Within DFT (PBEsol), tetragonal RuAl2 (space group I4/mmm) is found to have a cell parameter a of 3.122 Å, a c lattice constant of 8.423 Å, a calculated density of 6.273 g/cm³, an average nearest-neighbour interatomic distance of 2.582 Å and an average distance from Ru to its 14 nearest neighbors of 2.778 Å. As measured, RuAl2 (Fddd) has a density of 6.206 g/cm³ (X-ray).
fcc titanium (at a pressure of 8 GPa) was studied in SevenNet-l3i5 (machine-learned potential), where its cell volume per atom equals 16.2 Å³/atom. Experiment gives Ti (P63/mmc) at ambient pressure a volume of 17.64 Å³/atom (diffraction).
LaGa2 (space group P6/mmm) was studied in r2SCAN meta-GGA, where its ab-plane ρ × λ equals 16.82 10⁻¹⁶ Ω m² and its product of resistivity and electron mean free path along the c direction equals 24.48 10⁻¹⁶ Ω m².
rhombohedral LiNCO (space group R3m) was studied in HSE06@PBE, where its computed band gap E_g equals 6.26 eV.
hexagonal AlCu3 (space group P-6m2) was studied in RPBE, where its ΔE_f equals -0.06 eV/atom. Measurements on AlCu3 (phase not stated) find a formation enthalpy of -16.8 kcal/mol (298 K).
tetragonal InAl2N3 (space group I-4m2) was studied in DFT-LDA, where its CBM effective mass equals 0.21 mₑ.
hexagonal NaIn2 (space group P63/mmc) was studied in DFT-LDA, where its ΔE_f equals -0.16 eV/atom.
Within DFT (PBEsol), α-aluminum (remark: doubtful) is found to have a density of states N(E) averaged over approximately E_F ± 0.4 eV of 0.373 states/eV per atom, a G_H of 30.48 GPa, a polycrystalline Young's modulus (Hill) of 81.32 GPa, a c11 of 108.0 GPa, a c12 of 68.45 GPa and a Poisson's ratio (Voigt–Reuss–Hill average) of 0.334. Experimentally, Al (Fm-3m) has a shear modulus of 25 GPa (approximate), a Young's modulus of 68.9 GPa (fcc, 298 K), a C11 of 106.8 GPa (fcc, 298 K), a C12 of 61 GPa (fcc, single crystal, 298 K) and a Poisson's ratio of 0.345 (fcc).
CaF2-type PtGa2 (under biaxial strain of -2% in the (110) plane) was studied in DFT (PBEsol), where its calculated density equals 10.88 g/cm³, its average nearest-neighbour interatomic distance equals 2.539 Å, its minimum first-shell coordination distance d_min of Ga equals 2.539 Å, its longest Ga–X distance (X = first-shell neighbor) equals 2.564 Å and its out-of-plane strain normal to (110) equals 2.523 %.
NaInO2 (space group R-3m) (+1% uniaxial strain along [0001]) was studied in mBJ (remark: doubtful), where its hole effective mass m_h* harmonically averaged over directions equals 1.859 mₑ.
L12 PdCu3 (under biaxial strain of -0.8% in the (001) plane) was studied in WC (remark: doubtful), where its Fermi-surface average of v_F equals 6.968 10⁵ m/s.
Within r2SCAN meta-GGA, α2-trititanium aluminide (at the lattice parameters of Ti3Sn) is found to have an average nearest-neighbour interatomic distance of 2.885 Å and a mean distance between the aluminum site and the 12 closest atoms of 2.922 Å.